Calculated properties

* NaMo3Te3 in P63/m, (12-30) surface: r²SCAN+rVV10 (remark: perhaps lowered by a distortion) surface formation energy 0.33 J/m^2
* CN2Zn in I-42d, no. 122, point defect Ni_i: the study of a defect (r²SCAN, against HSE06's band edges) defect formation energy at mid-gap under the most favorable growth conditions 3.39 eV, interstitial E_f at EF = Eg/2 (elemental chemical potential) 2.30 eV
* alpha-Cl2Zn, no spin: r²SCAN+rVV10 cell volume per atom 24.0 A^3/atom [experiment: Cl2Zn (P21/c): volume = 25.33 Å³/atom (diffraction)]
* ordered Hg0.4Cd0.6Se0.2S0.8 in I-4m2, no. 119: r²SCAN+rVV10 shear modulus G 14 GPa, Young's modulus E 38 GPa
* LaPdSn in P63/mmc, no. 194: r2SCAN calculated Eg 0.00 eV
* Cu5Y3 in Cmcm, no. 63, (010) facet: r2SCAN surface formation energy 1.12 J/m^2
* La3RhSe2 in I4/mmm, no. 139: r2SCAN magnetic moment 0.00 Bohr magnetons per atom
* AlNTi2 in P63/mmc, no. 194, face: (0 0 1): r²SCAN+rVV10 γ_(001) for the most stable termination 2.13 J/m^2, work function of the most stable (001) termination 4.05 eV
* As2Mo2O12Sr in P21/c, no. 14: HSE06 cell volume per atom 14.2 A^3/atom
* Hf3Y in Pm-3m, no. 221, (110) facet: r2SCAN surface formation energy 1.58 J/m^2
* rocksalt CaPo, (100) facet: r2SCAN surface formation energy 0.32 J/m^2
* Hf7Ir(P2O7)8 in P1: r2SCAN (remark: the magnetic order is undecided) largest atom-resolved magnetic moment 0.47 Bohr magnetons, magnetic polarization J 0.01 T, energy of the lowest non-ferromagnetic order relative to the ferromagnetic state 0.0 meV per magnetic atom